formula, space group, case, experimental value, functional, theoretical band gap [eV]
Li2PtO3 (lithium platinate), C2/m, +0.75% uniaxial strain along [100], unstrained Li2PtO3 (C2/m): band gap 2.3 eV (UV-visible reflectance), DFT-HSE06, 3.7